Crystal	Space group	Method	Heat of formation [eV/atom]	observed
BiInTeSe2	No. 160	r2SCAN	-0.44	-
Cs2Mo3O10	C2/c	r2SCAN	-2.22	formation enthalpy -3077 kJ/mol (monoclinic, powder, 298.15 K, solution calorimetry)
ThIrP	No. 187	r2SCAN	-1.38	-
Rb2Te3	No. 62	r2SCAN+rVV10	-0.87	-
SiBr2	Cmcm	r2SCAN+D4	-0.70	-
CdGaSbSe	R3m	r2SCAN+rVV10	-0.45	-
Cs2MgSiO4	Cmc21	r2SCAN	-2.62	-
CsCl-type lithium auride	No. 221	r2SCAN	-0.53	-
RaSrHfSnO6	Pmmm	HSE06	-2.80	-
Tm4Pt17Al3	No. 47	r2SCAN	-1.11	-
LiNiRuGe	No. 62	PBEsol	-0.30	-
SrSbF5	No. 57	r2SCAN+rVV10	-3.31	-
BaPtI6	No. 15	r2SCAN+rVV10	-0.89	-
Na2TiO3	No. 12	HSE06	-2.49	Na2TiO3 (phase not stated): formation enthalpy -380 kcal/mol (298 K)
NbWNO7	No. 44	r2SCAN+D4	-1.86	-
SrAu2GeS4	I222	PBE	-0.71	-